First-principles data

r2SCAN+rVV10 predicts that monoclinic AuSb4P5 (P2) has an average volume per atom of 25 Å³ per atom.

r2SCAN+rVV10 predicts that Nb4P3N (Imm2) has an average volume per atom of 15 Å³ per atom.

r2SCAN+rVV10 predicts that triclinic W8Ba8C15 (P1) has an average volume per atom of 20 Å³ per atom.

r²SCAN gives orthorhombic Co3Ge (Immm) an average volume per atom of 12 Å³ per atom.

r2SCAN+rVV10 gives monoclinic vanadium(V) oxide (V2O5) (C2/m) an average volume per atom of 13 Å³ per atom. In the lab, V2O5 (Pmmn) shows a volume of 12.65 Å³/atom (diffraction).

r²SCAN gives rhombohedral BeSiF6 (R-3) an average volume per atom of 9 Å³ per atom.

r²SCAN predicts that tetragonal silicon disulfide (I-42d) has an average volume per atom of 22 Å³ per atom. Experiment gives it a volume of 21.34 Å³/atom (diffraction).

r²SCAN gives rhombohedral CuCo3Sb12 (R-3) an average volume per atom of 24 Å³ per atom.

r2SCAN+rVV10 predicts that InGa3S6 (Pc) has an average volume per atom of 22 Å³ per atom.

r²SCAN predicts that monoclinic RuZnAg2O4 (C2/m) has an average volume per atom of 12 Å³ per atom.

r²SCAN gives tetragonal GaFe3N4 (I-42m) an average volume per atom of 11 Å³ per atom.

r²SCAN gives triclinic VBaSe4 (P1) an average volume per atom of 26 Å³ per atom.

r2SCAN+rVV10 predicts that trigonal In2HgTe2 (P-3m1) has an average volume per atom of 37 Å³ per atom.

r²SCAN predicts that cubic ZnPt2Sc (Fm-3m) has an average volume per atom of 16 Å³ per atom.

r2SCANh gives orthorhombic ordered Sr0.5Ca0.5HfTa2O6 (Pmm2) an average volume per atom of 12 Å³ per atom.

r2SCAN+rVV10 gives Cu3P2 (P21/c) (no spin) an average volume per atom of 14 Å³ per atom.

r2SCAN+rVV10 predicts that Hg2OS (P2) has an average volume per atom of 21 Å³ per atom.

r²SCAN gives Y3WN5 (P3121) an average volume per atom of 14 Å³ per atom.

HSE06 gives triclinic V3TaAl6O16 (P-1) an average volume per atom of 11 Å³ per atom.

r2SCAN+rVV10 gives monoclinic LiGeTe2 (P2/m) an average volume per atom of 28 Å³ per atom.

r²SCAN gives tetragonal TcMnO4 (I41md) an average volume per atom of 10 Å³ per atom.

r2SCAN+rVV10 gives Na4CdO3 (P-1) an average volume per atom of 15 Å³ per atom.

r²SCAN gives ScAu2Zn (Fm-3m) an average volume per atom of 17 Å³ per atom.

r²SCAN gives tetragonal PdMnNb2 (I4/mmm) an average volume per atom of 17 Å³ per atom.

r2SCAN+U predicts that monoclinic TiInO3 (P21/c) has an average volume per atom of 14 Å³ per atom.

r2SCAN+U gives monoclinic BeCu2AgCs2F10 (Cm) an average volume per atom of 16 Å³ per atom.

r²SCAN predicts that orthorhombic Mg2SrGe (Cmcm) has an average volume per atom of 25 Å³ per atom.

r²SCAN predicts that tetragonal Ru4LaNaAs4 (P4mm) has an average volume per atom of 18 Å³ per atom.

r2SCAN+U gives tetragonal Co2NaO4 (I41/amd) an average volume per atom of 10 Å³ per atom.

r²SCAN gives monoclinic VCu3O6 (C2/m) an average volume per atom of 11 Å³ per atom.

r2SCAN+U gives rhombohedral TiAl2InO6 (R-3) an average volume per atom of 12 Å³ per atom.

r²SCAN gives orthorhombic ordered K0.75Li0.25Ge0.5Si0.5 (Pnma) an average volume per atom of 29 Å³ per atom.